{"formula": "RuPdZn2 intermetallic", "sg": "Fm-3m", "xc": "HISS", "bulk elastic modulus [GPa]": 181}
{"formula": "RuAl5 intermetallic", "sg": "Pmmm", "xc": "DFT (PBEsol)", "bulk elastic modulus [GPa]": 123}
{"formula": "B2Al2NAs2P", "sg": "P1", "xc": "DFT (PBEsol)", "bulk elastic modulus [GPa]": 130}
{"formula": "NbVRh2Pt2Zn2", "sg": "C222", "xc": "SevenNet-0 (machine-learned potential)", "bulk elastic modulus [GPa]": 182}
{"formula": "Ir5Pt intermetallic", "sg": "P4/mmm", "xc": "SevenNet-l3i5 (machine-learned potential)", "bulk elastic modulus [GPa]": 320}
{"formula": "AlPS2Se2", "sg": "C2", "xc": "DFT (PBEsol)", "bulk elastic modulus [GPa]": 23}
{"formula": "mercury beryllium zinc sulfide HgBeZn2S4", "sg": "R3m", "xc": "PET-OMat-S (machine-learned potential)", "bulk elastic modulus [GPa]": 66}
{"formula": "gallium aluminum phosphide GaAl2P3", "sg": "C222", "xc": "DFT (PBEsol)", "bulk elastic modulus [GPa]": 86}
{"formula": "tantalum tungsten molybdenum silicide TaW2MoSi8", "sg": "Pmmm", "xc": "PET-OMat-S (machine-learned potential)", "bulk elastic modulus [GPa]": 201}
{"formula": "scandium vanadate", "sg": "Cmcm", "xc": "DFT (PBEsol)", "bulk elastic modulus [GPa]": 88, "experiment": "ScVO4 (zircon, I41/amd): bulk modulus 178 GPa (300 K, high-pressure powder XRD)"}
{"formula": "barium magnesium germanide Ba2Mg3Ge", "sg": "R-3m", "xc": "SevenNet-0 (machine-learned potential)", "bulk elastic modulus [GPa]": 27}
{"formula": "rubidium potassium sulfide RbKS", "sg": "F-43m", "xc": "DFT (PBEsol)", "bulk elastic modulus [GPa]": 19}
{"formula": "CoNi2Al intermetallic", "sg": "R-3m", "xc": "PET-OMat-S (machine-learned potential)", "bulk elastic modulus [GPa]": 168}
{"formula": "copper thallium indium selenide Cu2TlInSe4", "sg": "I-4", "xc": "DFT (PBEsol)", "bulk elastic modulus [GPa]": 59}
{"formula": "gadolinium indium oxide Gd3InO", "sg": "P-4m2", "xc": "DFT (r2SCAN)", "bulk elastic modulus [GPa]": 82}
{"formula": "BeMgCd2TeSe3", "sg": "Cm", "xc": "DFT (PBEsol)", "bulk elastic modulus [GPa]": 52}